Calculated properties

## Si2CGe (Pmm2)
PBE results
volume: 16 Å³/atom

## SnPb2Si3Ge6 (P31m)
LDA results
volume: 24 Å³/atom

## As (Pm-3m)
PET-MAD-S 1.6 (machine-learned potential) results
volume: 20 Å³/atom
experiment: As (R-3m): volume 21.53 Å³/atom (diffraction)

## Mg3CdZn2O6 (P3m1), ε_[11-20] = +0.5%, uniaxial
PBE results
volume: 13 Å³/atom